DFT results

formula & space group & case & theory & volume [Å³ per atom] & experiment \\
\hline
InP & P6$_{3}$/mmc & - & GFN1-xTB (tight binding) & 20.6 & InP (F-43m): volume = 25.27 Å³/atom (diffraction) \\
InBiO$_{4}$ & P2/c & +1.5% biaxial strain in the (001) plane & PET-OMAD-S (machine-learned potential) & 13.3 & - \\
MoCu$_{2}$ & C2/c & - & r2SCAN+rVV10 & 12.9 & - \\
YPt$_{2}$Zn & P4/mmm & - & DFT (LDA) & 16.6 & - \\
Ag$_{4}$NiAu & P4/mmm & - & HISS & 16.4 & - \\
CuAg$_{2}$VTe$_{4}$ & P$\bar{4}$2m & - & DFT-r2SCAN & 30.2 & - \\
magnesite (MgCO$_{3}$) & R$\bar{3}$c & +1.5% biaxial strain in the (0001) plane & DFT (LDA) & 9.1 & unstrained MgCO3 (R-3c): volume = 9.31 Å³/atom (diffraction) \\
MgV$_{2}$S$_{6}$ & C2/m & +1.5% biaxial strain in the (001) plane & DFT-r2SCAN & 23.5 & - \\